B2 CsI
functional: LDA
volume: 42.5 Å^3/atom
lab value: volume 47.62 Å³/atom (diffraction)

In₅GaN₆ (P31m)
functional: PET-OMat-S (machine-learned potential)
volume: 15.3 Å^3/atom

AuCuHgSnS₄ (I4̄)
functional: SCAN+rVV10
volume: 22.2 Å^3/atom

LiSrCuCl₃F₃ (P1)
functional: SevenNet-0 (machine-learned potential)
remark: not the ground state
volume: 17.7 Å^3/atom

ordered MgSe₀.₅Te₀.₅ (R3̄m)
functional: rMS-RPBEl
volume: 23.9 Å^3/atom

BiS₂ (C2/c)
functional: r2SCAN
volume: 25.3 Å^3/atom

Sr₂PdPtH₈ (C2/m)
functional: PBEsol
volume: 11.8 Å^3/atom

Nb₂W₂C₃ (Imm2)
functional: r2SCAN
volume: 11.9 Å^3/atom